Q: What does rSCAN give for chalcopyrite zinc germanium diarsenide (remark: doubtful: it includes the strain energy of another functional's geometry)?
A: The enthalpy of formation is -0.23 eV per atom.
Experimentally, it has a formation enthalpy of -73.2 kJ/mol.

Q: What does SevenNet-0 (machine-learned potential) give for Ru2PtCuAl2 (No. 123)?
A: The C44 is 72.25 GPa and the Poisson's ratio from the Hill-averaged bulk and shear moduli is 0.386.

Q: What does DFT (r2SCAN) give for a sheet of PbGa2Te4?
A: The work function φ is 5.10 eV.

Task: estimate the GFN1-xTB (tight binding) result for CSi5 (P-3m1).
Answer: V/N 18.2 Å^3/atom

Q: What does DFT-PBEsol give for In2AlNP2 (No. 156)?
A: The V/N is 20.3 Å^3/atom.

Task: estimate the DFT-PBE result for VMnAlC (No. 156) (P3m1 order with 17% unlike pairs).
Answer: magnetic moment 0.42 Bohr magnetons per atom

Task: estimate the DFT (r2SCAN) result for diamond-structure Pb (Fd-3m).
Answer: average DOS within approximately ±0.2 eV of the Fermi level 0.246 states/eV per atom and average v_F 8.825 10⁵ m/s

Task: estimate the MACE-MPA-0 (machine-learned potential) result for Ta2O5 (tantalum(V) oxide) (No. 65).
Answer: total energy with respect to the Pbam structure -75.55 meV/atom

Q: What does rev-vdW-DF2 give for VMnNiSi (F-43m) (at 16 GPa)?
A: The average DOS within approximately ±0.2 eV of the Fermi level is 1.182 states/eV per atom, the average v_F is 1.856 10⁵ m/s, the spin polarization near the Fermi level is 10.72 % and the highest spin magnetic moment among all atomic sites is 0.407 Bohr magnetons.

Q: What does DFT-PBEsol give for TaRuCoAl (No. 99) (at 6 GPa)?
A: The a is 3.040 Å, the c-axis lattice parameter is 5.749 Å, the D_calc is 11.50 g/cm³, the average nearest-neighbor distance is 2.563 Å, the min. Co–1NN distance is 2.551 Å and the largest Co–ligand distance in the first coordination shell is 3.040 Å.

Task: estimate the RPBE result for Nb2AlC MAX phase (P63/mmc).
Answer: computed band gap 0.00 eV
When it is measured, the band gap is 0 eV (a metal, no gap).

Q: What does DFT-PBE give for BaGeO3 (barium metagermanate) (No. 155)?
A: The D_calc is 5.881 g/cm³, the average nearest-neighbor distance is 2.089 Å and the c-axis lattice parameter is 13.68 Å.
Experiment gives BaGeO3 (hexagonal) a density of 4.73 g/cm³.

Task: estimate the DFT (r2SCAN) result for LaYAlScO6 (No. 146).
Answer: V/N 14.0 Å^3/atom

Q: What does SCAN give for CsNaMnH6 (No. 216)?
A: The magnetic moment is 0.33 Bohr magnetons per atom.

Task: estimate the r2SCAN+rVV10 result for ordered WS0.5Se0.5Te (No. 156) (at 1 GPa).
Answer: orientationally averaged effective hole mass (harmonic average) 0.860 m0

Task: estimate the DFT (LDA) result for ordered MgGe0.5Si0.5O3 (No. 146).
Answer: orientationally averaged effective hole mass (harmonic average) 2.073 m0

Task: estimate the HSE06@PBE result for matlockite-type SrFCl (P4/nmm) (-2.4% biaxial strain in the (001) plane).
Answer: computed lowest direct bandgap 7.257 eV

Q: What does PET-MAD-S 1.6 (machine-learned potential) give for Ti4HfCN4 (R3m) (+2% uniaxial strain along [11-20])?
A: The V/N is 10.2 Å^3/atom.

Q: What does DFT (r2SCAN) give for NaYAsBr (R3m) (+2% biaxial strain in the (0001) plane)?
A: The V/N is 28.1 Å^3/atom.

Q: What does DFT-PBE give for Ag6InSn (No. 123)?
A: The enthalpy of formation is -0.02 eV per atom.

Q: What does rSCAN give for ordered Ge0.75Sn0.25 (No. 115) (+1% biaxial strain in the (100) plane)?
A: The average DOS within approximately ±0.2 eV of the Fermi level is 0.035 states/eV per atom, the ΔE vs. the undeformed cell is 2.158 meV/atom and the avg. in-plane stress (+ = tension) is 1.333 GPa.

Task: estimate the GFN1-xTB (tight binding) result for ordered W0.5Mo0.5S2 (No. 187) (+0.5% biaxial strain in the (0001) plane) (remark: doubtful: it relaxed to a cell whose proportions differ from the given one's by over 8%).
Answer: orientationally averaged effective hole mass (harmonic average) 0.706 m0, ΔE vs. the undeformed cell 0.563 meV/atom and avg. in-plane stress (+ = tension) 1.040 GPa

Q: What does r2SCAN+D3(BJ) give for TlGaSSe (P-6m2) (remark: doubtful: the gap is so narrow that the bands may be inverted)?
A: The orientationally averaged effective hole mass (harmonic average) is 0.117 m0.

Q: What does DFT-PBEsol give for Fe2GaP (No. 4)?
A: The average DOS within approximately ±0.2 eV of the Fermi level is 0.828 states/eV per atom, the spin polarization near the Fermi level is -64.65 % and the highest spin magnetic moment among all atomic sites is 1.066 Bohr magnetons.

Task: estimate the WC result for ordered Mg0.5Zn0.5Se (No. 166) (-1% uniaxial strain along [0001]) (remark: doubtful: the gap is so narrow that the bands may be inverted).
Answer: electron effective mass m* 0.21 m0

Task: estimate the PW91 result for Pt3Fe (P4/mmm) (+2.4% biaxial strain in the (001) plane).
Answer: average DOS within approximately ±0.4 eV of the Fermi level 0.922 states/eV per atom and highest spin magnetic moment among all atomic sites 3.358 Bohr magnetons
Experimentally, unstrained Pt3Fe (phase not stated) has an ordered moment of 3.3 μB (for Fe).

Q: What does PET-OMat-S (machine-learned potential) give for ordered PdGe0.25Si0.75 (No. 146)?
A: The V/N is 15.0 Å^3/atom.

Task: estimate the DFT-PBE result for LaNiAl3 (No. 107).
Answer: C33 132.3 GPa, C44 50.98 GPa, polarization-averaged intraband plasma energy 4.294 eV, Drude plasma frequency for light polarized in the basal plane 4.397 eV, bare c-axis plasma frequency ω_p,c 4.080 eV and (ρλ)_avg over directions 13.71 10⁻¹⁶ Ω m²

Task: estimate the DFT-PBEsol result for D022 tantalum trialuminide (+1% uniaxial strain along [110]).
Answer: average lateral strain -0.137 %

Q: What does DFT-PBEsol give for TiTaNbN3 (No. 44) (-0.5% uniaxial strain along [010])?
A: The average DOS within approximately ±0.2 eV of the Fermi level is 0.397 states/eV per atom, the ΔE vs. the undeformed cell is 0.556 meV/atom and the uniaxial stress σ (positive in tension) is -3.476 GPa.

Task: estimate the PBE+D3 result for Al2NP (P3m1) (at 5 GPa) (remark: without LO-TO splitting).
Answer: ω_max(Γ) 670 cm⁻¹

Q: What does DFT-PBE give for ordered CdS0.75Se0.25 (No. 156) (-0.5% biaxial strain in the (0001) plane) (remark: doubtful)?
A: The ε_∞ (isotropic average) is 6.605 and the zero-frequency electronic refractive index (directional average) is 2.570.
In experiments on CdS0.75Se0.25 (alloy, P63mc), the refractive index is 2.32 (film, transmission).